[r2SCAN] cubic lithium monosilicide in Fd-3m: density of states within about 0.2 eV of the Fermi level = 0.386 states/eV per atom
[r2SCAN] trigonal chromium tungsten hafnium nitride (Cr2WHfN4) in P3m1, ε_biax = -2% in the (0001) plane (remark: doubtful): volume = 9.3 Å³ per atom
[LDA] tetragonal chromium cobalt thallium selenide (CrCo3Tl2Se4) in P-4m2 (remark: doubtful): density of states within about 0.2 eV of the Fermi level = 0.527 states/eV per atom, spin polarisation near the Fermi level = 39.51 %, largest spin moment on one atom = 2.538 μB
[revPBE] Ag3NbSe4 in Ima2: density of states within about 0.4 eV of the Fermi level = 0.320 states/eV per atom
[PET-OMat-S (machine-learned potential)] stannic oxide, 2D form, uniaxial ΔL/L0 = +1% along the in-plane direction orthogonal to a shortest lattice vector: energy relative to the unstrained cell = 1.052 meV/atom, uniaxial stress, positive in tension = 1.115 N/m
[MS2] tetragonal AgCu intermetallic in P4/mmm: density of states within about 0.2 eV of the Fermi level = 0.285 states/eV per atom, mean Fermi velocity = 10.06 10⁵ m/s
[PET-OMAD-S (machine-learned potential)] orthorhombic iridium nickel silicide (IrNiSi2) in Pmn21, (001)-plane biaxial strain: +3%, cell clamped out of plane: energy relative to the unstrained cell = 32.37 meV/atom, mean in-plane stress, positive in tension = 12.20 GPa
[LDA] Cu2SSe in P3m1: volume = 17.2 Å³ per atom
[HSE06] tetragonal tungsten trisulphide in P4/ncc, under 3 GPa: calculated band gap = 0.88 eV
[PET-OMat-S (machine-learned potential)] Hf2RuN3 in I4/mmm (remark: without LO-TO splitting): top optical phonon = 729 cm⁻¹
[PBE] tetragonal LN in P4mm: energy relative to the R3m structure = -17.51 meV/atom
[PBE] cubic vanadium tin germanide (V6SnGe) in Pm-3, ε_biax = +1.5% in the (001) plane: density of states within about 0.2 eV of the Fermi level = 1.377 states/eV per atom, energy relative to the unstrained cell = 4.343 meV/atom, mean in-plane stress, positive in tension = 3.788 GPa
[r2SCAN] tetragonal indium gallium selenide (In3GaSe4) in I-42m: lattice constant a = 8.132 Å, lattice constant c = 6.591 Å, density = 5.562 g/cm³, mean distance to the nearest neighbour = 2.676 Å, shortest distance from Ga to its first shell of neighbours = 2.440 Å, longest distance from Ga to its first shell of neighbours = 2.440 Å
[PBE] orthorhombic indium aluminum gallium selenide (In6AlGaSe8) in Amm2, keeping the In6AlGaTe8 lattice (remark: doubtful): mean electron mass = 0.42 electron masses
[PBE] orthorhombic tin(II) sulfide in Pnma, ε_biax = -0.8% in the (010) plane (remark: doubtful: the k-points may have missed a band edge, or a crossing of bands): calculated band gap = 0.70 eV [lab value: unstrained SnS (Pnma): band gap 1.01 eV (powder, diffuse reflectance spectroscopy)]
[PBEsol] tetragonal BTO in P4mm: volume = 12.7 Å³ per atom [lab value: volume 12.86 Å³/atom (diffraction)]
[PBEsol] Zr3TaTi4Si8 in Pmm2: density of states within about 0.4 eV of the Fermi level = 0.574 states/eV per atom
[LDA] rhombohedral gadolinium oxyfluoride: largest spin moment on one atom = 6.889 μB
[PBEsol] tetragonal strontium titanium niobium oxide (Sr2TiNbO6) in P4/mmm, ε_biax = -0.8% in the (110) plane: volume = 12.3 Å³ per atom
[r2SCAN] GaAl2PAs2 in P3m1, +0.75% uniaxial strain along [0001]: mean electron mass = 0.34 electron masses
[PBEsol] orthorhombic Si2CSn in Pmm2, under 5 GPa: longest distance from Sn to its first shell of neighbours = 2.202 Å, change in volume = -4.277 %
[revTPSS] BaPbSn2O6 in I4mm (remark: doubtful): hole mass (harmonic mean over directions) = 1.197 m_e
[PBEsol] rhombohedral cesium chromium platinum fluoride (Cs4CrPtF12) in R-3m: net moment = 0.11 μB per atom
[r2SCANh] tetragonal ScPb2SbO6 in P4/mmm, ordering with P4/mmm symmetry, 67% of pairs unlike: calculated band gap = 3.35 eV